First-principles data

When 1T-PtS2 (space group P-3m1) (+3% biaxial strain in the (10-10) plane, other dimensions held) is calculated with LMBJ, the electron effective mass is 0.43 m_e.

When cubic Ti3Sn (space group Pm-3m) (-0.8% biaxial strain parallel to (001)) is calculated with r2SCAN, the strain-induced change in total energy is 0.810 meV atom⁻¹ and the average in-plane stress (σxx + σyy)/2 (tensile > 0) is -0.789 GPa.

We ran HSEsol on rhombohedral Cd2SbCl (space group R3m) (same cell size and shape as Cd2AsCl) and found that its calculated electronic band gap is 0.00 eV.

When hexagonal Mg3Y3AuSi2 (space group P-62m) is calculated with PET-MAD-S 1.6 (machine-learned potential), the E_f is -0.75 eV per atom.

When BaCuNiF6 (space group C2) is calculated with LDA+U, the net spin moment is 0.33 μ_B/atom.

When Au5In4Bi (space group P3m1) is calculated with vdW-DF-C09 (remark: doubtful: it includes the strain energy of another functional's geometry), the E_f is -0.01 eV per atom.

When cubic Mg4Ir3RhPt4Zn4 (space group P-43m) is calculated with r2SCAN, the density is 13.21 g/cm^3, the ⟨dNN⟩ is 2.644 Å, the cell parameter a is 6.114 Å and the mean distance d_avg of the 8 nearest atoms from the Mg site is 2.648 Å.

When CaFeSb2 (space group P4/nmm) (at 2 GPa) is calculated with PBEsol, the cell parameter a is 4.236 Å, the length of lattice vector c is 9.747 Å, the density is 6.445 g/cm^3, the ⟨dNN⟩ is 2.801 Å, the minimum first-shell distance around Ca is 3.177 Å and the longest Ca bond length in the first coordination shell is 3.244 Å.

When monoclinic Na2SiN2 (space group C2/m) (same cell size and shape as Na2CN2) is calculated with MGGAC, the electron effective mass is 0.34 m_e.

We ran AM05 on tetragonal Sc4CoAg3 (space group P4/mmm) (under uniaxial strain of +3.6% in the [001] direction, other dimensions fixed) and found that its net spin moment is 0.00 μ_B/atom.

When cubic PuSi (space group F-43m) is calculated with HSE06 (remark: not the ground state), the net spin moment is 2.23 μ_B/atom. Experimentally, PuSi (Pnma) has a saturation moment per atom of 0.165 μB (saturation magnetisation).

We ran r2SCAN on BiVCl6 (space group R-3) (+1% uniaxial strain along [0001]) and found that its mean ε_trans is -0.347 %.